DFT results

crystal  symmetry  case  observed  functional  remark  result
L12 TiIr₃  No. 221  -  -  MS-B86bl  -  DOS within ~0.2 eV of E_F 0.661 states/eV per atom; average electron speed at the Fermi level 4.836 10⁵ m/s
Hf3Ta2WN6  P3m1  -3% uniaxial strain along [11-20]  -  PET-MAD-S 1.6 (machine-learned potential)  -  E_strained − E_unstrained 14.62 meV per atom; tension-positive uniaxial stress -14.77 GPa
87R-SiC  -  biaxially strained by +1.2% in the (112̄0) plane  unstrained SiC (R3m): volume = 10.34 Å³/atom (diffraction)  HSE06  -  cell volume per atom 10 Å³/atom
FeIrNiGa  No. 216  -  -  SevenNet-0 (machine-learned potential)  doubtful: the cell is unstable against strain in DFT  bulk modulus 201 GPa
Ag₂CuAsS₄  No. 39  -  -  r2SCAN  -  heat of formation -0.1 eV atom⁻¹
HfPtO₄  No. 12  -  -  vdW-DF-cx  doubtful: it includes the strain energy of another functional's geometry  ΔE (vs. I41md phase) 152.4 meV per atom
Rb₂Sc₂P₂S  No. 139  -  -  r2SCAN  -  DOS within ~0.2 eV of E_F 0.275 states/eV per atom
Sn₃S₂Te₄  No. 156  -  -  r²SCAN+rVV10  doubtful: it includes the strain energy of another functional's geometry  heat of formation -0.2 eV atom⁻¹
BaNiO₂  No. 63  -  -  HSE06  -  calculated E_g^dir 2.922 eV; hole conductivity effective mass (directional harmonic mean) 1.605 mₑ
BaPtCdGa2  I-4m2  on the lattice of BaPtZnGa2  -  r²SCAN+rVV10  -  DOS within ~0.2 eV of E_F 0.629 states/eV per atom
chalcopyrite AgAlS2  I-42d  +1.5% shear strain between [110] and [001]  -  r2SCAN  doubtful  hole conductivity effective mass (directional harmonic mean) 1.280 mₑ
Sc2Ni9Ga  P4/mmm  -  -  HSE06  -  magnetization M 0.2 Bohr magnetons per atom
Mg₂Sc₂S₃Te₂  No. 164  -  -  HSE12  -  calculated E_g^dir 3.005 eV
Cs₂LuScSe₄  No. 166  -  -  HSE06  -  calculated electronic band gap 2.4 eV
Fe4Pt5Ni  P4/mmm  -  -  PET-OMat-S (machine-learned potential)  without LO-TO splitting  top zone-centre optical mode 249 cm-1
Ni₂Cu₄Al  No. 160  biaxially strained by -1.6% in the (0001) plane  -  EAM (force field)  -  cell volume per atom 12 Å³/atom